DFT results

| compound | symmetry | method | isotropic shear modulus [GPa] | isotropic Young's modulus [GPa] | isotropic Poisson's ratio | elastic constant C11 [GPa] | elastic constant C12 [GPa] | elastic constant C13 [GPa] | expt. |
|---|---|---|---|---|---|---|---|---|---|
| Tl3AsSe3 | No. 160 | r2SCAN0 | 5.97 | 16.1 | 0.350 | 26.4 | 13.4 | 14.6 | C11 33.9 GPa (acoustic velocity) |